DFT (r2SCAN) run on TaWS3Se in P3m1, no. 156, neutral point defect v_W, 24-site supercell finished: mean density of states in a window of roughly ±0.4 eV centred on EF = 0.576 states/eV per atom
DFT (r2SCAN) run on LiAg7 in Fm-3m, no. 225 finished: mean density of states in a window of roughly ±0.4 eV centred on EF = 0.284 states/eV per atom
DFT (PBE) run on GeSi6C in Pm, no. 6 finished: mean density of states in a window of roughly ±0.4 eV centred on EF = 0.102 states/eV per atom
r2SCAN+rVV10 run on TaNb3As2P2 in Pmm2, no. 25 finished: mean density of states in a window of roughly ±0.4 eV centred on EF = 0.231 states/eV per atom
r2SCAN+rVV10 run on ZrNbCN in R3m, S substituting for N, 25% S finished: mean density of states in a window of roughly ±0.4 eV centred on EF = 0.224 states/eV per atom
DFT (PBE) run on Si3C2Ge in Pmm2, no. 25 finished: mean density of states in a window of roughly ±0.4 eV centred on EF = 0.130 states/eV per atom
DFT (PBE) run on BaSr2Ca3Hg4 in Pm, no. 6 finished: mean density of states in a window of roughly ±0.4 eV centred on EF = 0.891 states/eV per atom
DFT (r2SCAN) run on LaRu2Si2 in I4/mmm, no. 139 finished: mean density of states in a window of roughly ±0.4 eV centred on EF = 0.441 states/eV per atom
DFT-LDA run on theta-Al2Cu finished: mean density of states in a window of roughly ±0.4 eV centred on EF = 0.344 states/eV per atom
PW91 run on WMoN2 in P-6m2, under +1% of biaxial strain in the (0001) plane finished: mean density of states in a window of roughly ±0.4 eV centred on EF = 0.580 states/eV per atom
DFT-LDA run on ScFeGe in P31m, no. 157 finished: mean density of states in a window of roughly ±0.4 eV centred on EF = 0.931 states/eV per atom, spin polarization near the Fermi level = -42.99 %, maximum spin magnetic moment on a single atom = 2.286 μ_B [measured: ScFeGe (P-62m): ordered moment 0.53 μB (for Fe, at 4 K, by neutron diffraction, on a single crystal)]
DFT (PBE) run on Nb2CN in C2/m, no. 12 finished: mean density of states in a window of roughly ±0.4 eV centred on EF = 0.377 states/eV per atom
DFT (r2SCAN) run on cubic ReO3, point defect Ta_Re, 1 out of 8 (remark: doubtful: the k-mesh, or the interpolation on it, may be too coarse) finished: mean density of states in a window of roughly ±0.4 eV centred on EF = 0.226 states/eV per atom
DFT (PBE) run on Si4GeC3 in P-43m, no. 215, point defect Ga_Si, x_Ga = 12.5% finished: mean density of states in a window of roughly ±0.4 eV centred on EF = 0.209 states/eV per atom
DFT (PBEsol) run on Zr3Ti4NbN8 in Pm finished: mean density of states in a window of roughly ±0.4 eV centred on EF = 0.397 states/eV per atom
DFT-LDA run on AgInOSe in I2_12_12_1, no. 24, point defect Hg_In, x_Hg = 12.5% finished: mean density of states in a window of roughly ±0.4 eV centred on EF = 0.192 states/eV per atom
DFT (r2SCAN) run on HfTiN2 in P4/mmm, no. 123, neutral point defect v_N (next to 4 Hf and 2 Ti), 32-site supercell finished: mean density of states in a window of roughly ±0.4 eV centred on EF = 0.417 states/eV per atom
DFT-LDA run on MnFeIn4O8 in F-43m, no. 216 (remark: not the ground state; doubtful) finished: mean density of states in a window of roughly ±0.4 eV centred on EF = 0.251 states/eV per atom, spin polarization near the Fermi level = -90.55 %
DFT (PBEsol) run on Ta2W3CN4 in P-6m2, no. 187, point defect O_N (next to 6 W), x_O = 8.33% finished: mean density of states in a window of roughly ±0.4 eV centred on EF = 0.381 states/eV per atom
DFT-LDA run on ZrHfBr4Cl2 in C2/m finished: mean density of states in a window of roughly ±0.4 eV centred on EF = 0.328 states/eV per atom
DFT (PBE) run on Mo6AlSi in Pm-3, no. 200, neutral point defect Mo_Al, 32-site supercell finished: mean density of states in a window of roughly ±0.4 eV centred on EF = 0.583 states/eV per atom
rSCAN run on NaAlSi in P4/nmm, neutral Na-on-Al antisite, 24-atom cell finished: mean density of states in a window of roughly ±0.4 eV centred on EF = 0.204 states/eV per atom
DFT (PBEsol) run on Co3S4 in Fd-3m finished: mean density of states in a window of roughly ±0.4 eV centred on EF = 0.653 states/eV per atom
DFT (PBEsol) run on Ti4CS in F222, no. 22 finished: mean density of states in a window of roughly ±0.4 eV centred on EF = 0.683 states/eV per atom